| Crystal | Symmetry | Case | observed | Theory | Remark | Mean atomic volume [Å³/atom] |
|---|---|---|---|---|---|---|
| ScTiPbN | #164 | - | - | HSE06 | - | 16.1 |
| ordered Ge0.125Si0.875 | #121 | - | - | CHGNet 0.3.0 (machine-learned potential) | - | 20.8 |
| GeMnSe4 | #12 | - | - | optPBE-vdW | - | 22.8 |
| AuZnAs | #215 | - | - | MACE-MPA-0 (machine-learned potential) | - | 20.2 |
| ordered TiCoSi0.5Ge0.5 | #6 | Pm order with 42% unlike pairs | - | r2SCAN | - | 13.2 |
| ordered Cd0.75Zn0.25S0.25Se0.75 | #156 | +1.5% uniaxial strain along [1-100] | - | MACE-MPA-0 (machine-learned potential) | - | 27.7 |
| RhHf | #221 | - | volume = 16.80 Å³/atom (diffraction) | rSCAN | - | 17.1 |
| ordered CoS0.5Se0.5 | #122 | - | - | AM05 | - | 15.9 |
| ScFeAl2 | #63 | no spin | - | PBEsol | - | 15.6 |
| α-carbon monoxide | - | at 0.5 GPa | - | HSE06+D3 | - | 19.9 |
| Ag2PtCu4Al3 | #156 | - | - | EAM (force field) | - | 15.9 |
| H2GaCl5 | P1 | - | - | HSE06+D3 | - | 25.8 |
| W4Ru5Al | #123 | - | - | PBEsol | - | 14.3 |
| AlSn | #187 | - | - | MACE-MPA-0 (machine-learned potential) | - | 22.8 |
| LaNiBC | #76 | - | - | PBE | - | 14.5 |
| Ag3AsO4 | P-43n | - | volume = 14.31 Å³/atom (diffraction) | r2SCAN | - | 14.5 |
| YPt3B2 | #191 | - | - | LDA | - | 13.5 |
| CrGa | I41/amd | - | CrGa (R-3m): volume = 13.78 Å³/atom (diffraction) | SevenNet-l3i5 (machine-learned potential) | not the ground state | 13.7 |
| Na2AgAsS4 | #82 | - | - | r2SCAN | - | 23.1 |
| CoPt4Cu3 | I4/mmm | - | - | PET-OMat-S (machine-learned potential) | - | 13.7 |
| carbon bisulfide (CS2) | #194 | at 1.5 GPa | - | r²SCAN+D3(BJ) | - | 13.3 |
| Cu2CdSiO4 | #40 | - | - | PBEsol | - | 11.9 |
| CoRu2Al2 | Imm2 | - | - | PBEsol | - | 13.0 |
| Sn3SeTe2 | P-3m1 | -0.5% uniaxial strain along [0001] | - | r2SCAN | - | 30.5 |
| Au2ZnSiSe4 | #31 | -2% uniaxial strain along [001] | - | MACE-MPA-0+D3(BJ) (machine-learned potential) | - | 22.9 |
| Mg3Al2P4 | #15 | at 1.5 GPa | - | PBEsol | - | 19.1 |
| Zr3TiO8 | Pmm2 | - | - | PBEsol | - | 10.8 |
| Sn3SSe3Te2 | #156 | - | - | rev-vdW-DF2 | - | 27.5 |
| VFe2Al | #123 | - | - | r2SCAN | - | 11.4 |
| Hf5MoCo4 | #123 | - | - | r2SCAN | - | 16.4 |
| La3TiAl2O9 | #164 | - | - | r2SCAN | - | 11.3 |
| Nb2Co3Ag2 | R3m | - | - | r2SCAN | - | 15.1 |